Calculated properties

r²SCAN predicts that Ta2VPd9 (P4/mmm) (remark: not the ground state; doubtful: the average over energy may be far from the value at the Fermi level itself, and can even change the other way) has a D(E) averaged from about 0.4 eV below to about 0.4 eV above E_F of 0.554 states/eV per atom.

WC gives gallium-site indium (InGa) in tetragonal Zn2Ga (I4/mmm, #139) (substituted fraction x = 1/9) a D(E) averaged from about 0.4 eV below to about 0.4 eV above E_F of 0.251 states/eV per atom.

TASK gives triclinic AlGa4NP4 (P1, #1) (remark: doubtful) a CBM effective mass of 0.36 m_0.

MS2 gives WSi (P4/nmm) (remark: doubtful: it includes the strain energy of another functional's geometry) an E_form of -0.15 eV atom⁻¹.

TM gives tungsten-site bismuth (BiW) (site 1 of 2) in triclinic NbW2MoS8 (P1, #1) (substituted fraction x = 1/6) a D(E) averaged from about 0.4 eV below to about 0.4 eV above E_F of 0.261 states/eV per atom.

PET-OMat-S (machine-learned potential) predicts that the (0 0 1) facet of orthorhombic Sc3MnC3 (Cmcm, #63) (thickness t = 4.7 Å) has a surface formation energy of 1.27 J/m².

HSE06 gives orthorhombic MnFe2Ni4Ga (Amm2, #38) (remark: doubtful: it includes the strain energy of another functional's geometry) an E_form of -0.18 eV atom⁻¹.

HISS gives NaTl2CrCl6 (P-3m1) a computed bandgap of 4.53 eV.

rVV10 gives a neutral selenium vacancy defect (VSe) (site 1 of 4) in trigonal SnPtSe4 (P-3m1, #164) (48 atoms per supercell) a D(E) averaged from about 0.4 eV below to about 0.4 eV above E_F of 0.258 states/eV per atom.

r²SCAN gives germanium-site molybdenum (MoGe) (site 1 of 3) in trigonal IrGe4 (P3_121, #152) (substituted fraction x = 1/24) an energy of substitution of 0.88 eV.

r²SCAN gives the (0 1 0) facet of orthorhombic CoPd2 (Immm, #71) (thickness t = 9.2 Å) a net spin moment of 0.93 μ_B/atom.

LAK gives a neutral Sc vacancy (site 4 of 4) in YSc4InN6 (Pm) (24-atom cell, from the pure elements) (remark: doubtful: it includes the strain energy of another functional's geometry) a formation enthalpy of 9.93 eV.

r²SCAN gives a neutral cobalt vacancy defect (VCo) (next to 8 Co and 4 Cu) in orthorhombic Co5Cu3 (Fmm2, #42) (in the cobalt-rich limit, using a cell of 32 atoms) a formation enthalpy of 1.58 eV.

HSE06 gives the (10-10) facet of hexagonal CaSb (P6_3/mmc, #194) (thickness t = 12.3 Å) (remark: doubtful: the cells may differ in a second way, such as a distortion that only some of them made, so their differences needn't come from the stated change) a surface formation energy of 0.48 J/m².

r²SCAN predicts that silver-site gold (AuAg) (site 3 of 4) in trigonal Ag4Cu5 (P3m1, #156) (dopant: Au, 3.57%) has a cell parameter a of 2.751 Å, a c-axis length of 19.55 Å, an average distance from the dopant site to its 12 nearest neighbors of 2.734 Å and a relative variation of the volume per atom of 0.069 %.

r²SCAN gives the (10-10) surface of Sr2RhGa6 (P-3m1) (15.6 Å film) a work function Φ of 2.60 eV.

r²SCAN predicts that the (1 0 0) facet of tetragonal TaWN (P4/nmm, #129) (thickness t = 4.6 Å) has a computed bandgap of 0.00 eV.

N12 gives the (100) surface of Cs2Sb (Pnma) (16.0 Å film) (remark: doubtful: the gap is so narrow that the bands may be crossed or inverted) a computed bandgap of 0.07 eV.

LDA gives the (0 0 1) facet of orthorhombic Ni2SnSb (Pmmn, #59) (thickness t = 13.5 Å) a D(E) averaged from about 0.2 eV below to about 0.2 eV above E_F of 0.594 states/eV per atom.

HISS gives copper-site gold (AuCu) in orthorhombic MgPdCuO4 (Imma, #74) (substituted fraction x = 1/4) (remark: doubtful: the moment doesn't fit the electron count, so bands are partly filled on this k-mesh) a computed max. energy gap near E_F of 2.552 eV, a computed occupied-unoccupied gap of 0.000 eV, a total magnetic moment per cell of 2.5 Bohr magnetons and a largest local magnetic moment (spin contribution) of 0.802 Bohr magnetons.

r²SCAN gives the (11-20) facet of trigonal MgScIr2Ga2 (P-3m1, #164) (thickness t = 8.7 Å) (remark: doubtful) a D(E) averaged from about 0.2 eV below to about 0.2 eV above E_F of 0.414 states/eV per atom.

r²SCAN gives Ge substituting for As (3-fold site) in Ca3Cu2Mn2As4 (P-3m1) (1 in 12) an energy of substitution of 1.30 eV.

PBEsol predicts that the (0 1 0) facet of monoclinic MnZnF4 (P2_1/c, #14) (thickness t = 9.6 Å) (remark: not the ground state) has a net spin moment of 0.83 μ_B/atom.

vdW-DF-cx predicts that palladium-site silver (AgPd) (site 3 of 4) in rhombohedral Pd20Te7 (R-3, #148) (substituted fraction x = 1/20) has a D(E) averaged from about 0.4 eV below to about 0.4 eV above E_F of 0.447 states/eV per atom.

PBEsol predicts that monoclinic SrAgO2 (C2/m, #12) has a hole conductivity effective mass (directional harmonic mean) of 0.731 m_0, a Hill shear modulus of 34.28 GPa, an aggregate Young's modulus Y (VRH) of 91.42 GPa, a Hill-averaged Poisson ratio of 0.334, a longitudinal wave speed c_L in a polycrystal of 4.697 km/s and a speed of sound (shear waves, polycrystal) of 2.347 km/s.

B3LYP predicts that neutral interstitial cadmium (Cd_i) in trigonal Cd3HgSe3Te (P3m1, #156) (32 atoms per supercell) has a computed max. energy gap near E_F of 0.768 eV and a computed occupied-unoccupied gap of 0.768 eV.

HSE06 gives orthorhombic B2NP (Pmn2_1, #31) a computed bandgap of 1.08 eV.

PBEsol+DMFT predicts that the (11-20) facet of rhombohedral VTlF2 (R-3m, #166) (thickness t = 6.5 Å) has a largest local d moment surviving at long times in the paramagnet of 2.973 Bohr magnetons and a largest instantaneous d-shell magnetic moment of 3.006 Bohr magnetons.

LDA predicts that sulfur-site antimony (SbS) (site 7 of 7) in monoclinic Ta2W2S7Se (Cm, #8) (substituted fraction x = 1/21) has a D(E) averaged from about 0.4 eV below to about 0.4 eV above E_F of 0.361 states/eV per atom.

r²SCAN gives cobalt-site palladium (PdCo) in tetragonal CaCo2BP (I4mm, #107) (substituted fraction x = 1/10) an energy of substitution of 0.54 eV.

PBEsol gives Cu substituting for Pd in Pd3In (Pm-3m) (1 in 24) a D(E) averaged from about 0.4 eV below to about 0.4 eV above E_F of 0.705 states/eV per atom.

rSCAN gives orthorhombic rubidium iodate (Pmn2_1, #31) a computed bandgap of 3.31 eV. When RbIO3 (R3m) is measured, the optical gap is 4.0 eV (at an unstated temperature).